According to DFT (PBEsol), rock salt SrSe [#225] has a Poisson's ratio (Voigt–Reuss–Hill average) of 0.238, a longitudinal sound velocity vl (polycrystalline) of 4.286 km/s, a vt (polycrystal) of 2.512 km/s and a θD^el of 267.9 K.
In experiments on Ag (Fm-3m), the Poisson's ratio is 0.354 (treated as isotropic solid), the longitudinal speed of sound is 3.65 km/s (polycrystal, 295 K), the transverse speed of sound is 1.61 km/s (isotropic) and the Debye temperature is 215 K (fcc). At the r2SCAN meta-GGA level, Ag [Fm-3m] shows a Poisson's ratio (Voigt–Reuss–Hill average) of 0.368, a longitudinal sound velocity vl (polycrystalline) of 3.725 km/s, a vt (polycrystal) of 1.702 km/s and a θD^el of 220.9 K.
At the DFT (PBEsol) level, Cu3Au-type PtCu3 shows a Poisson's ratio (Voigt–Reuss–Hill average) of 0.357, a longitudinal sound velocity vl (polycrystalline) of 4.645 km/s, a vt (polycrystal) of 2.189 km/s and a θD^el of 317.3 K.
Experiment gives AgCl (Fm-3m) a Poisson's ratio of 0.41 (cerargyrite), a longitudinal speed of sound of 3.132 km/s (rock salt, 293 K, Hill average of single-crystal constants, ultrasonic pulse), a transverse speed of sound of 1.206 km/s (rock salt, 300 K, Hill average of single-crystal constants, ultrasonic pulse) and a Debye temperature of 183 K. According to MS2, NaCl-type AgCl has a Poisson's ratio (Voigt–Reuss–Hill average) of 0.435, a longitudinal sound velocity vl (polycrystalline) of 3.240 km/s, a vt (polycrystal) of 1.102 km/s and a θD^el of 134.8 K.
As measured, C (Fd-3m) has a Poisson's ratio of 0.069 (diamond, CVD diamond), a Vickers hardness of 100 GPa (diamond, microhardness), a longitudinal speed of sound of 18350 m/s (diamond, 293 K), a transverse speed of sound of 12.8 km/s (diamond) and a Debye temperature of 1860 K (diamond, 3-layer polytype, calorimetric, fitted where Cm = half of 3R). According to r²SCAN+rVV10, C [Fd-3m] has a Poisson's ratio (Voigt–Reuss–Hill average) of 0.072, a hardness (Vickers, empirical estimate) of 82.83 GPa, a longitudinal sound velocity vl (polycrystalline) of 18.34 km/s, a vt (polycrystal) of 12.46 km/s and a θD^el of 2272 K.
According to DFT (PBE), Mg4SnN4 (magnesium tin nitride) [#215] has a Poisson's ratio (Voigt–Reuss–Hill average) of 0.261, a longitudinal sound velocity vl (polycrystalline) of 6.938 km/s, a vt (polycrystal) of 3.948 km/s and a θD^el of 544.7 K.
Experimentally, Ge (Fd-3m) has a Poisson's ratio of 0.28, a Vickers hardness of 780 kgf/mm² (diamond), a longitudinal speed of sound of 5400 m/s, a transverse speed of sound of 3.26 km/s and a Debye temperature of 378 K (diamond). At the vdW-DF-cx level, Ge shows a Poisson's ratio (Voigt–Reuss–Hill average) of 0.225, a hardness (Vickers, empirical estimate) of 6.468 GPa, a longitudinal sound velocity vl (polycrystalline) of 4.863 km/s, a vt (polycrystal) of 2.895 km/s and a θD^el of 332.7 K.
Measurements on LiCl (Fm-3m) find a Poisson's ratio of 0.217 (rock salt, 300 K, Hill average of measured single-crystal constants, ultrasonic pulse), a longitudinal speed of sound of 5.26 km/s (298 K), a transverse speed of sound of 3.046 km/s (rock salt, 295 K, Hill average of single-crystal constants, ultrasonic pulse) and a Debye temperature of 422 K. According to PBEsol+SOC, B1 LiCl has a Poisson's ratio (Voigt–Reuss–Hill average) of 0.227, a longitudinal sound velocity vl (polycrystalline) of 5.555 km/s, a vt (polycrystal) of 3.302 km/s and a θD^el of 429.5 K.